When hcp Mg [P63/mmc] is calculated with GGA-PBEsol, the average volume per atom is 22.5 A^3/atom. In experiments on it, the volume is 23.79 Å³/atom (diffraction).

We ran GGA-PBE on CsCl-type CoSi [Pm-3m, no. 221] and found that its average volume per atom is 10.8 A^3/atom.

We ran Tersoff (force field) on SiC [Cm, no. 8] (+1.6% [010] uniaxial strain) (remark: doubtful: it relaxed to a cell whose proportions differ from the given one's by over 8%) and found that its strain-induced change in total energy is 2.179 meV/atom and its σ (uniaxial, tension positive) is 3.882 GPa.

When stannite-type CuZn2GaS4 (+0.75% [001] uniaxial strain) is calculated with r2SCANh, the calculated lowest direct band-gap energy E_dir is 2.549 eV.

When ordered Sn0.375Si0.625 [R3m, no. 160] (under biaxial strain of -1% in the (0001) plane) is calculated with GGA-PBE, the average volume per atom is 25.6 A^3/atom.

When PbCdTe2 [R-3m, no. 166] is calculated with DFT-LDA, the average volume per atom is 29.4 A^3/atom.

We ran GGA-PBE on SnHfSiO6 [P2, no. 3] (P = 1.5 GPa) and found that its calculated lowest direct band-gap energy E_dir is 3.613 eV.

When ζ-FeZn13 (under biaxial strain of -1% in the (001) plane) is calculated with GGA-PBE, the maximum first-shell Zn–neighbour separation r_max is 3.227 Å and the strain component in the direction normal to (001) is 0.865 %.

When ordered YTa0.5Nb0.5O4 [P2, no. 3] is calculated with MACE-MPA-0 (machine-learned potential), the average volume per atom is 12.7 A^3/atom.

When KO3Br [R3m, no. 160] (+1.5% shear deformation between [0001] and [11-20]) is calculated with GGA-PBEsol, the m_e* is 0.65 mₑ.

When PdPtSi2 [Pmc21, no. 26] is calculated with r²SCAN (remark: doubtful: it includes the strain energy of another functional's geometry), the formation energy from the elements is -0.60 eV atom⁻¹.

When a 2D form of HfSSe (strained +2.4% along both in-plane axes) is calculated with DFT-LDA, the VBM depth below vacuum is 6.05 eV.

We ran GGA-PBEsol on hexagonal GaInO3 [P63/mmc] and found that its density ρ is 6.671 g/cm³, its average nearest-neighbor distance ⟨d_NN⟩ is 1.992 Å, its lattice parameter a is 3.329 Å, its cell parameter along the c axis is 12.06 Å and its ⟨d⟩ from the Ga site to its 5 NNs is 1.938 Å. As measured, it has a = 3.31, c = 12.039 Å (diffraction).

We ran GGA-PBE on Co5AgNi4 [P3m1, no. 156] and found that its electronic density of states near the Fermi level (within about 0.2 eV) is 1.011 states/eV per atom, its spin polarization near the Fermi level is -68.67 % and its highest spin moment of any atom is 1.768 μ_B.

We ran AM05 on ordered Sn0.5Si0.5O2 [Cmmm, no. 65] and found that its average volume per atom is 10.1 A^3/atom.

When Ta3NbRu4 [Pmmm] is calculated with r²SCAN, the electronic density of states near the Fermi level (within about 0.2 eV) is 0.796 states/eV per atom.

We ran r2SCAN+rVV10 on ZrPtSe4 [P2/m, no. 10] and found that its softest optical mode frequency at q = 0 (negative if unstable) is -104.7 cm^-1.

When Ga2AlNAs2 [P3m1, no. 156] (under biaxial strain of +0.75% in the (0001) plane) is calculated with PBEsol+D3(BJ), the electronic density of states near the Fermi level (within about 0.2 eV) is 0.104 states/eV per atom.

When Sr4V2O7 [Cmce, no. 64] is calculated with r²SCAN, the total magnetic moment per atom is 0.00 μ_B/atom.

We ran GGA-PBEsol on Cu2GaScO4 [P-3m1, no. 164] and found that its formation energy from the elements is -1.90 eV atom⁻¹.

We ran PET-OMat-S (machine-learned potential) on ordered Sn0.25Si0.25Ge0.5 [P31m, no. 157] (under biaxial strain of -1.5% in the (0001) plane) and found that its strain-induced change in total energy is 4.946 meV/atom and its half-trace of the in-plane stress tensor (compression negative) is -2.061 GPa.

We ran GGA-PBEsol on Li4BN2Cl [P4/mmm, no. 123] and found that its softest optical mode frequency at q = 0 (negative if unstable) is 163.0 cm^-1.

We ran HSE06@PBE on a sheet of Ga2TeSe and found that its calculated lowest direct band-gap energy E_dir is 1.945 eV.

We ran DFT-LDA on Mg2SnSiO6 [Cm] (remark: doubtful) and found that its harmonic average of the effective mass of holes over crystal directions is 3.578 mₑ.